LaSCl in Pnma by HISS+SOC => mean atomic volume 23.7 Å³ per atom; vs measured: LaSCl (Pbcm): volume 28.01 Å³/atom (diffraction)
Ti3Co2Cu in P4/mmm, +3% biaxial strain in the (001) plane by PET-OMat-S (machine-learned potential) => mean atomic volume 13.9 Å³ per atom
Sr$_2$GaGe in Amm2 by PET-MAD-S 1.6 (machine-learned potential) => mean atomic volume 29.6 Å³ per atom
Cu$_3$Au$_2$Sn in C2/m, -1% biaxial strain in the (010) plane by r2SCAN meta-GGA => mean atomic volume 15.5 Å³ per atom
TiWMo2Si8 in Pmmm by DFT (PBEsol) => mean atomic volume 13.4 Å³ per atom
antifluorite Mg$_2$Ge in Fm$\bar{3}$m by r2SCAN meta-GGA => mean atomic volume 21.4 Å³ per atom
L12 TaCo$_3$ in Pm$\bar{3}$m by HSE06 hybrid DFT => mean atomic volume 11.5 Å³ per atom; vs measured: volume 12.36 Å³/atom (diffraction)
CrTe$_2$ in Pa$\bar{3}$ by HSE06 hybrid DFT (remark: doubtful) => mean atomic volume 26.7 Å³ per atom
Y$_2$O$_2$Te in I4/mmm by DFT-LDA => mean atomic volume 18.1 Å³ per atom
TaWZr$_2$C$_4$ in P2/m by optB88-vdW => mean atomic volume 11.8 Å³ per atom
ordered Cs$_{0.5}$K$_{0.5}$CuCdS$_2$ in Cmm2 by DFT (PBEsol) => mean atomic volume 25.0 Å³ per atom
Cs$_2$LiScCl$_6$ in Fm$\bar{3}$m, at 1 GPa by rev-vdW-DF2 => mean atomic volume 26.0 Å³ per atom; vs measured: Cs2LiScCl6 (R-3m) at ambient pressure: volume 27.66 Å³/atom (diffraction)
orthorhombic InVO$_4$, -1.6% uniaxial strain along [100] by r2SCAN meta-GGA => mean atomic volume 13.5 Å³ per atom; vs measured: unstrained InVO4 (Cmcm): volume 13.53 Å³/atom (diffraction)
CuAgCdSnSTe$_3$ in P1 by PET-OMat-S (machine-learned potential) => mean atomic volume 30.2 Å³ per atom
PtGe$_2$ in Pnnm by HSE06 hybrid DFT => mean atomic volume 17.5 Å³ per atom; vs measured: volume 17.39 Å³/atom (diffraction)
CoPt in Pmma by r2SCAN meta-GGA (remark: not the ground state) => mean atomic volume 13.4 Å³ per atom; vs measured: CoPt (P4/mmm): volume 13.34 Å³/atom (diffraction)